{"compound": "orthorhombic CrRuP2", "space_group": "Pmc21", "method": "vdW-DF-C09", "average DOS within approximately ±0.2 eV of the Fermi level [states/eV per atom]": 0.757}
{"compound": "orthorhombic carbon diselenide (CSe2)", "space_group": "Pbcn", "system": "under 3 GPa", "method": "GAM", "remark": "doubtful: it includes the strain energy of another functional's geometry", "ΔH relative to P42/mnm [meV/atom]": -12.84}
{"compound": "trigonal Mg2SiS4", "space_group": "P-3m1", "method": "DFT (PBEsol)", "enthalpy of formation [eV/atom]": -1.15}
{"compound": "rhombohedral Cd4Sn3S3Se4", "space_group": "R3m", "method": "DFT (PBEsol)", "crystallographic density D_x [g/cm3]": 6.316, "average nearest-neighbour interatomic distance [angstrom]": 2.818, "unit cell dimension a [angstrom]": 4.011, "unit-cell parameter c [angstrom]": 68.93, "⟨d⟩ from the Cd site to its 6 NNs [angstrom]": 2.789}
{"compound": "tetragonal InV3", "space_group": "P4/mmm", "system": "lattice parameters set to Nb3In values", "method": "MACE-MPA-0 (machine-learned potential)", "incompressibility [GPa]": 13}
{"compound": "trigonal Ca2OF2", "space_group": "P-3m1", "method": "HSE06 hybrid DFT", "computed direct gap E_g,dir [eV]": 6.629, "shear modulus (VRH average) [GPa]": 41.44, "polycrystalline Young's modulus (Hill) [GPa]": 107.1, "C11 [GPa]": 155.9, "C12 [GPa]": 76.99, "C13 [GPa]": 60.82}
{"compound": "defect chalcopyrite manganese gallium selenide", "system": "udud magnetic order", "method": "DFT (PBEsol)", "total magnetic moment per atom [μB/atom]": 0.00}
{"compound": "monoclinic Al5InP2As4", "space_group": "Cm", "method": "mBJ", "remark": "doubtful", "CBM effective mass [mₑ]": 0.37}
{"compound": "rhombohedral Zr3Te2Se", "space_group": "R32", "method": "DFT (PBEsol)", "C44 [GPa]": 115.0, "isotropic Poisson ratio (VRH)": 0.251, "polycrystalline longitudinal elastic wave velocity v_l [km/s]": 5.128, "polycrystalline transverse sound velocity [km/s]": 2.957, "θ_D from elastic constants [K]": 348.3}
{"compound": "tetragonal Hf3SiO8", "space_group": "I-42m", "method": "HISS+SOC", "volume [Å3/atom]": 10.4}
{"compound": "tetragonal cobalt (Co)", "space_group": "I4/mmm", "experiment": "Co (hcp, P63/mmc): density 8.85 g/cm³ (298 K)", "method": "DFT (PBEsol)", "remark": "doubtful", "crystallographic density D_x [g/cm3]": 9.162}
{"compound": "cubic Al2Y6O", "space_group": "Fm-3m", "method": "DFT-LDA", "enthalpy of formation [eV/atom]": -0.94}
{"compound": "CsCl-type FeCo", "system": "+4.5% biaxial strain parallel to (110)", "experiment": "unstrained FeCo (phase not stated): band gap 0 eV (metallic, no gap)", "method": "HSEsol", "computed band gap [eV]": 0.00}
{"compound": "pavonite (Bi3AgS5)", "system": "+1.5% biaxial strain parallel to (100)", "experiment": "unstrained Bi3AgS5 (C2/m): band gap 0.6 eV (polycrystal, 295 K, diffuse reflectance absorption edge)", "method": "HSE06 hybrid DFT", "computed band gap [eV]": 1.08}
{"compound": "Co3Pt2", "space_group": "P-3m1", "system": "+1.5% biaxial strain in the (0001) plane", "method": "DFT (PBEsol)", "remark": "doubtful", "total magnetic moment per atom [μB/atom]": 1.10}
{"compound": "trigonal SnCdPb2Se4", "space_group": "P3m1", "method": "DFT (PBEsol)", "m_h* (harmonic average over directions) [mₑ]": 0.504}